First-principles data

Calculations on monoclinic cesium copper mercury oxide Cs₂CuHg₂O₄ in C2/c with r2SCAN+rVV10 yield an E_form of -0.89 eV atom⁻¹. With r2SCAN meta-GGA, we obtain for LiTlO2 in P41212 a mass per unit volume of 7.08 g/cm^3, a decomposition energy (negative if stable) of 41 meV per atom and a cohesive energy per atom of 3.57 eV atom⁻¹. With r2SCAN meta-GGA, we obtain for orthorhombic cesium rubidium oxide CsRbO in Pnma a mass per unit volume of 4.50 g/cm^3, a decomposition energy (negative if stable) of 14 meV per atom and a cohesive energy per atom of 2.50 eV atom⁻¹. Calculations on rhombohedral intermetallic Ni₂AuSn₄ in R-3m with r2SCAN meta-GGA yield a rigidity modulus of 43 GPa and a Young's modulus (Y) of 113 GPa. With HSE06 hybrid DFT, we obtain for orthorhombic strontium aluminum selenide SrAl₂Se₄ in Cccm a calculated bandgap energy of 4.10 eV. Calculations on orthorhombic potassium sodium oxide KNaO in Fddd with r2SCANh yield a calculated direct band gap of 3.06 eV, a mass per unit volume of 2.45 g/cm^3 and a decomposition energy (negative if stable) of 57 meV per atom. Calculations on rhombohedral intermetallic BaLaFe₇ in R-3m with DFT (PBE) yield an anisotropy field μ0H_A (PBE) of -1.2 T, a dimensionless magnetic hardness κ from DFT-PBE of 0.00, a BH_max limit (DFT-PBE) of 0 kJ/m³ and a magnetization μ_0M (PBE) of 1.22 T. With DFT (PBE), we obtain for Ti3Co5Ga2Al in P3m1 a decomposition energy (negative if stable) of 15 meV per atom. Calculations on rhombohedral potassium manganese thorium chloride K₃MnThCl₉ in R-3 with r2SCAN+U+rVV10 yield an E_form of -2.19 eV atom⁻¹. Calculations on hexagonal molybdenum chloride MoCl₃ in P6₃/mcm (transition: Néel) with r2SCAN+U+rVV10 fit to orders yield a Weiss constant from a fit to ordered spin states of -763 K, a width of the magnon spectrum from mapping the energies of magnetic orders onto a spin model of 117 meV and a spin-wave velocity (total-energy mapping) of 54.7 km/s. Calculations on orthorhombic thallium vanadium chloride TlVCl₃ in Pnma with r2SCAN+rVV10 yield an E_form of -1.58 eV atom⁻¹. Calculations on trigonal MgAsBr₂ in P-3m1 with HSE06 hybrid DFT yield a calculated direct band gap of 1.82 eV. With r2SCAN meta-GGA, we obtain for monoclinic Ba₂BC₂N₂(CN) in Cm a mass per unit volume of 3.37 g/cm^3, a decomposition energy (negative if stable) of 396 meV per atom and a cohesive energy per atom of 5.71 eV atom⁻¹. With r2SCAN meta-GGA, we obtain for CoGeO4 in Cmmm a highest magnetic moment on any atom of 0.55 Bohr magnetons, a magnetization of 0.22 T, a Fermi-level spin polarization magnitude of 100 % and an energy change from FM to the most stable non-FM ordering of 7 meV per magnetic atom. With r2SCAN meta-GGA, we obtain for θ-Al2O3 in C2/m a V/N of 9.4 Å^3/atom. In the lab, it shows a volume of 9.37 Å³/atom (diffraction). Calculations on monoclinic PdPS in P2₁/c with HSEsol yield an E_form of -0.57 eV atom⁻¹.